First-principles data

crystal & space group & case & functional & remark & result & measured \\
\hline
monoclinic Li$_3$NbO$_4$ & C2/m & - & BLYP & - & theoretical band gap 2.4 eV & - \\
SrZnGa2Sn & Imm2 & (100) surface, 6.7 Å film & HISS & - & theoretical band gap 0.0 eV & - \\
Fe8Sn & I4/mmm & (001) surface, 5.3 Å film & PBEsol & - & work function 4.7 eV & - \\
tetragonal CaN$_2$Si & I-42d & - & r²SCAN+D3(BJ)-ATM & - & volume 12 Å³/atom & CaN2Si (Pbca): volume 12.11 Å³/atom (150 K, diffraction) \\
monoclinic N$_4$Si$_2$Sn & Pm & Cr$_\text{Si}$ defect (site 3 of 4), substituted fraction x = 1/8 & r²SCAN & - & lattice constant a 7.894 Å; lattice constant b 3.099 Å; lattice constant c 8.049 Å; mean distance from the doped site to its 4 nearest neighbours 1.828 Å; change in volume per atom 1.717 % & - \\
orthorhombic As$_3$Au$_5$Ba$_2$ & C222 & Pb$_\text{Au}$ defect (site 4 of 4), substituted fraction x = 1/15 & PBEsol & - & density of states within about 0.4 eV of the Fermi level 0.386 states/eV per atom & - \\
orthorhombic NiSiZr & Imm2 & C$_\text{i}^{×}$ defect, 24-atom cell, μ$_i$ = μ$_i$(pure element) & MACE-MPA-0 (machine-learned potential) & - & formation energy 0.8 eV & - \\
tetragonal BaO$_9$Sr$_2$Ti$_3$ & P4/mmm & N$_\text{O}$ defect (site 4 of 4), N doping level: 11.1% & LDA & - & net spin moment of the cell 1 μB; largest spin moment on one atom 0.617 μB & - \\
Pd5Au4Bi & P4/mmm & (110) surface, 9.5 Å film & r²SCAN & - & work function 4.9 eV & - \\
cubic AuGeLaSr & F-43m & - & PBEsol & - & elastic constant C44 27.50 GPa; Poisson's ratio (Hill average) 0.291; longitudinal speed of sound in a polycrystal 3.510 km/s; transverse speed of sound in a polycrystal 1.905 km/s; elastic Debye temperature 213.2 K & - \\
Zr2AuAg & I4/mmm & - & PBEsol & - & elastic constant C13 122.5 GPa; elastic constant C33 195.4 GPa; elastic constant C44 77.02 GPa; Poisson's ratio (Hill average) 0.369; longitudinal speed of sound in a polycrystal 4.088 km/s; transverse speed of sound in a polycrystal 1.861 km/s & - \\
rhombohedral CoHf$_2$NiSi$_2$ & R3m & Ni$_\text{Si}^{×}$ defect (next to 3 Co and 1 Ni), 24-atom cell, μ$_i$ = μ$_i$(pure element) & PBEsol & - & formation energy 2.4 eV & - \\
monoclinic Hf$_3$S$_2$Se$_6$Zr & Pm & sheet, 1 monolayer & LDA & doubtful: it includes the strain energy of another functional's geometry & formation energy -1.4 eV/atom & - \\
trigonal CaInZn & P31m & v$_\text{Zn}^{×}$ defect, 27-atom cell, μ$_i$ = μ$_i$(pure element) & HSE06 & doubtful: it includes the strain energy of another functional's geometry & formation energy 1.1 eV & - \\
Mo3VS4Te4 & Imm2 & neutral S vacancy (next to 2 Mo and 1 V), 24-atom cell & mTASK & - & density of states within about 0.4 eV of the Fermi level 0.168 states/eV per atom & - \\
(10-10) hexagonal IrMg$_3$Y$_3$Zn$_2$ surface & P-62m & film thickness 12.3 Å & r²SCAN & - & mean distance to the nearest neighbour 2.799 Å; distance between the film's outermost nuclei 11.04 Å; shortest distance between two atoms 2.698 Å & - \\
Hf2Zr6AsP7 & P4/mmm & far pair & optB88-vdW & doubtful: it includes the strain energy of another functional's geometry & interaction energy of the pair (negative for attraction) 0.077 eV & - \\
tetragonal Ga$_{11}$Ti$_4$Zn & P4mm & Nb$_\text{Ti}$ defect (site 3 of 4), Nb doping level: 25% & TASK & - & density of states within about 0.4 eV of the Fermi level 0.249 states/eV per atom & - \\
trigonal CdHg$_5$Te$_6$ & P31m & - & vdW-DF-cx & - & theoretical band gap 0.0 eV & - \\
monoclinic Al$_5$As$_4$Ga$_3$P$_4$ & Cm & - & PBEsol & - & formation energy -0.2 eV/atom & - \\
wakefieldite (O$_4$VY) & - & C$_\text{O}$ defect, substituted fraction x = 1/24 & PBEsol & - & net spin moment of the cell 2 μB; largest spin moment on one atom 0.831 μB & - \\
Pb3CdSn2Te6 & Pm & neutral Sn vacancy (site 2 of 2), 24-atom cell & optB88-vdW & - & density of states within about 0.4 eV of the Fermi level 0.281 states/eV per atom & - \\
RbBaBr3 & Pmmn & (100) surface, 4.9 Å film & PBEsol & - & ionization energy 6.3 eV & - \\
(11-20) trigonal BaBi$_2$O$_6$ surface & P-31m & film thickness 5.6 Å & r²SCAN+D4 & - & electron affinity 5.8 eV & - \\